PBEsol predicts that HfWO5 (I4mm) (remark: doubtful: it includes the strain energy of another functional's geometry) has a formation energy of -2.61 eV per atom. optB88-vdW gives wurtzite magnesium telluride (under biaxial strain of -0.75% in the (0001) plane) (remark: without LO-TO splitting) a highest zone-center phonon frequency of 268 cm⁻¹. RPBE predicts that Hf3NbTi2C6 (C2/m) (under biaxial strain of +1% in the (001) plane) has a density of states within about 0.4 eV of the Fermi level of 0.204 states/eV per atom. PBE0@PBE gives SiGeO4 (I41md) a calculated smallest direct gap of 5.883 eV. PBEsol predicts that Ba2ZrSnO6 (P4/mmm) has an elastic constant C33 of 308.4 GPa, an elastic constant C44 of 88.92 GPa, a Poisson's ratio (Hill average) of 0.245, a longitudinal speed of sound in a polycrystal of 6.531 km/s, a transverse speed of sound in a polycrystal of 3.794 km/s and an elastic Debye temperature of 515.9 K. r²SCAN gives Ir2CoAl3 (C2/m) a largest spin moment on one atom of 0.853 μB. PBE predicts that Pb3Ge2Si (P3m1) has a lattice constant a of 4.516 Å, a lattice constant c of 11.08 Å, a density of 6.745 g/cm³, a mean distance to the nearest neighbour of 2.755 Å, a shortest distance from Ge to its first shell of neighbours of 2.775 Å and a longest distance from Ge to its first shell of neighbours of 2.793 Å. HSE06@PBE predicts that Ga2PAs (Cm) (-1% biaxial strain in the (100) plane) has a calculated band gap of 1.91 eV. When unstrained Ga2PAs (alloy, F-43m) is measured, the band gap is 2.0 eV (300 K). MACE-MPA-0 (machine-learned potential) predicts that 4H-SiC (P63mc) has an energy relative to the R3m structure of 1.06 meV/atom. PBE gives Sr2NCl (R-3m) (remark: without LO-TO splitting) a highest zone-center phonon frequency of 374 cm⁻¹. PBE predicts that CaAl2Si2-type BaMg2As2 (P-3m1) has a volume of 27.5 Å³ per atom. PBEsol predicts that monoclinic Ga2S3 (Cc) has a lowest optical phonon at the zone centre (negative if imaginary) of 67.86 cm⁻¹, a mean electronic relative permittivity of 6.295 and a long-wavelength refractive index (mean over directions) of 2.509. In the lab, Ga2S3 (γ, F-43m) shows an electronic permittivity of 5.8 (298 K, infrared reflectivity). LDA gives InNbS4 (R-3m) a lowest optical phonon at the zone centre (negative if imaginary) of -29.22 cm⁻¹. LDA predicts that HfSSe (P3m1) has a volume of 21.6 Å³ per atom. PBEsol gives AgMo3 (P4/mmm) a lowest optical phonon at the zone centre (negative if imaginary) of 146.2 cm⁻¹. rev-vdW-DF2 predicts that MgGe3O4 (I4mm) (in the MgSn3O4 lattice) has a calculated smallest direct gap of 1.809 eV. vdW-DF-C09 gives Pt3Ni3Sn2 (P-4m2) (in the Pt3Ni3Pb2 lattice) (remark: doubtful) a density of states within about 0.2 eV of the Fermi level of 0.423 states/eV per atom. RPBE predicts that Pb2SSe (R-3m) has a calculated band gap of 0.53 eV. When PbS0.5Se0.5 (alloy, Fm-3m) is measured, the band gap is 0.33 eV (300 K). GFN1-xTB (tight binding) predicts that NbW3Se8 (Pmm2) has a density of states within about 0.4 eV of the Fermi level of 0.304 states/eV per atom. PBE0@PBE gives SnSi3O8 (Fmm2) a calculated band gap of 6.00 eV. LDA gives Fe (iron) (Im-3m) (spin polarization neglected) (remark: doubtful) an energy relative to the ferromagnetic start of 245.4 meV per Fe atom. rVV10 predicts that Sn3SiC2 (P3m1) (under biaxial strain of +1.2% in the (0001) plane) has a volume of 20.2 Å³ per atom. r²SCAN gives YScLa2O6 (P-3m1) a density of 5.201 g/cm³, a mean distance to the nearest neighbour of 2.292 Å, a lattice constant a of 3.787 Å, a lattice constant c of 13.05 Å and a mean distance from the La site to its 5 nearest neighbours of 2.287 Å. HSE06 predicts that AlPO4 (aluminum phosphate) (P-421m) has a calculated band gap of 5.53 eV. Experimentally, AlPO4 (phase not stated) has an optical gap of 8.1 eV. PBE+D3(BJ) predicts that HgGeN2 (P-6m2) (in the HgSiN2 lattice) has a mean Fermi velocity of 3.559 10⁵ m/s. r²SCAN gives CdMnTe2 (R3m) (remark: not the ground state; doubtful: it includes the strain energy of another functional's geometry) an energy relative to the P-3m1 structure of -127.4 meV/atom. PBE gives α-PbO2-type magnesium fluoride a calculated band gap of 7.26 eV. As measured, MgF2 (P42/mnm) has a band gap of 12.0 eV. MACE-MPA-0 (machine-learned potential) predicts that W3ReSe8 (P-6m2) (remark: doubtful: it includes the strain energy of another functional's geometry) has a formation energy of -0.41 eV per atom. PBEsol gives Pb2SbNbO6 (Amm2) (+1.2% biaxial strain in the (001) plane) a calculated band gap of 0.54 eV. PET-OMat-S (machine-learned potential) gives ZrCrMo4N6 (P3m1) a shear modulus (Hill average) of 176.6 GPa, a Young's modulus (Hill average) of 439.8 GPa, an elastic constant C11 of 433.3 GPa, an elastic constant C12 of 156.7 GPa, an elastic constant C13 of 207.5 GPa and an elastic constant C33 of 645.0 GPa. PBEsol gives CeGdCuO4 (Cmcm) a volume of 12.7 Å³ per atom. MACE-MPA-0 (machine-learned potential) gives CaAl2HfO6 (Imm2) (remark: without LO-TO splitting) a highest zone-center phonon frequency of 755 cm⁻¹.